We ran GGA-PBEsol on Al1 In2 P3 (C2/m, monoclinic) ((001) plane strained biaxially by +2.25%) and found that its electronic density of states near the Fermi level (within about 0.2 eV) is 0.316 states/eV per atom, its elastic strain energy is 6.634 meV atom⁻¹ and its mean biaxial stress (tension positive) is 2.435 GPa.
When HfTi2PdNi3As4 (Pm) is calculated with MACE-MPA-0 (machine-learned potential), the Voigt–Reuss–Hill shear modulus is 54.72 GPa, the Young's modulus E in the Hill approximation is 144.6 GPa, the Poisson's ratio (Voigt–Reuss–Hill average) is 0.321, the isotropic aggregate V<sub>P</sub> is 5.043 km/s, the v<sub>t</sub> (polycrystal) is 2.591 km/s and the θ<sub>D</sub>^el is 343.8 K.
We ran r²SCAN on C<sub>2</sub>H<sub>4</sub>N<sub>2</sub>Te<sub>2</sub> (P2<sub>1</sub>/c, monoclinic) (using the C<sub>2</sub>H<sub>4</sub>N<sub>2</sub>Se<sub>2</sub> cell parameters) and found that its conduction-band effective mass is 0.88 m_e.
When Mn1 S4 Zr2 (Fd-3m, cubic) (ferromagnetic order) is calculated with GGA-PBEsol, the average volume per atom is 20.1 Å^3/atom.
When Au1 Cu3 S2 (R32, rhombohedral) is calculated with MACE-MPA-0 (machine-learned potential), the wavenumber of the lowest-lying optical phonon at the Brillouin zone centre (negative if imaginary) is 32.26 cm^-1.
When Tb2O3 (P-3m1) (+2% biaxial strain in the (0001) plane) is calculated with r²SCAN, the maximum atom-resolved spin moment is 5.837 Bohr magnetons, the elastic strain energy is 9.029 meV atom⁻¹ and the mean biaxial stress (tension positive) is 5.218 GPa.
We ran LAK on Lu1 O9 Sc2 Y3 (P3m1, trigonal) (using the La<sub>3</sub>LuSc<sub>2</sub>O<sub>9</sub> cell parameters) and found that its calculated VBM–CBM gap is 3.51 eV.
When Ca1 Ni1 Si2 (Cmcm, orthorhombic) is calculated with SCAN (remark: doubtful: it includes the strain energy of another functional's geometry), the ΔE<sub>f</sub> is -0.61 eV/atom.
We ran r²SCAN on Hg1 In4 Te3 (P2/c, monoclinic) and found that its ΔE<sub>f</sub> is -0.30 eV/atom.
We ran r²SCAN on C1 Cr2 (Fddd, orthorhombic) ((001) plane strained biaxially by -1.5%) and found that its longest C bond length in the first coordination shell is 2.153 angstrom and its relative change in the (001) interplanar spacing is 1.103 %.
As measured, unstrained Au2 Nb1 (P6/mmm) has a volume of 16.69 Å³/atom (diffraction). When Au2 Nb1 (P6/mmm, hexagonal) ((0001) plane strained biaxially by +3%) is calculated with r²SCAN, the average volume per atom is 18.1 Å^3/atom.
When N1 Ni6 (P-31m, trigonal) is calculated with HSE, the calculated VBM–CBM gap is 0.00 eV.